DFT results

crystal & system & method & calculated lowest direct bandgap [eV] & experiment \\
\hline
PbFCl-type lanthanum fluorosulfide & under biaxial strain of +3% in the (001) plane, other dimensions fixed & PBE0@PBE & 3.412 & unstrained LaSF (P4/nmm): band gap 2.71 eV (powder, diffuse reflectance) \\